Formula  Symmetry  measured  Functional  Volume [Å³/atom]
CsGaTiGeO$_{6}$  C2, monoclinic  -  DFT-r2SCAN  22
Ti$_{2}$W  P$\bar{3}$m1, trigonal  -  DFT-r2SCAN  16
BeWO4N2  P63mc  -  r2SCAN+rVV10  15
Zr$_{3}$WReOsSi$_{3}$  Pm, monoclinic  -  DFT-r2SCAN  16
Mg4Sc5Hf3N12  C2/m  -  DFT-r2SCAN  11
ScRe3N6  P63/mcm  -  DFT-r2SCAN  11
Lu$_{2}$Tc$_{3}$Ge  P6$_{3}$/mmc, hexagonal  -  DFT-r2SCAN  18
Fe$_{12}$SiO$_{4}$(PO$_{4}$)$_{7}$  P1, triclinic  -  r2SCAN+U  12
In$_{2}$Se$_{5}$  C2/m, monoclinic  -  r2SCAN+rVV10  27
Tl2Ca2Te3  R-3m  -  DFT-r2SCAN  35
NaCaMg$_{4}$Cr$_{4}$Si$_{5}$O$_{20}$(AsO$_{4}$)  I$\bar{4}$c2, tetragonal  -  r2SCAN+U  10
Cs2InBTe5  Cc, #9  -  r2SCAN+rVV10  40
NaTa(BO$_{3}$)$_{2}$  R$\bar{3}$, rhombohedral  -  r2SCAN+rVV10  11
Cd$_{3}$Al$_{2}$Ge$_{3}$O$_{12}$ garnet  -  -  DFT-r2SCAN  11
HfGeO4  I41/amd  HfGeO4 (I41/a): volume 10.34 Å³/atom (diffraction)  DFT-HSE06  12
La$_{3}$Tl$_{2}$  P4/mbm, tetragonal  -  DFT-r2SCAN  34
CaMg$_{5}$N$_{4}$  P6$_{3}$/mmc, hexagonal  -  DFT-r2SCAN  14
V$_{4}$O$_{5}$  I4/m, tetragonal  -  DFT-HSE06  10
KNaSr$_{4}$Ti$_{4}$Ta$_{2}$N$_{12}$  P4/nmm, tetragonal  -  DFT-r2SCAN  15
FeIn$_{2}$SnO$_{6}$  Ibca, orthorhombic  -  r2SCAN+U  13
ThScAl  I4/mmm, tetragonal  -  DFT-r2SCAN  26
Sr$_{2}$YTaO$_{6}$  Fm$\bar{3}$m, cubic  Sr2YTaO6 (P21/c): volume 14.04 Å³/atom (293 K, diffraction)  r2SCANh  14
Sr5O4Te  Cmcm  -  DFT-r2SCAN  22
Ag$_{9}$Au$_{17}$Bi  Imm2, orthorhombic  -  DFT-r2SCAN  18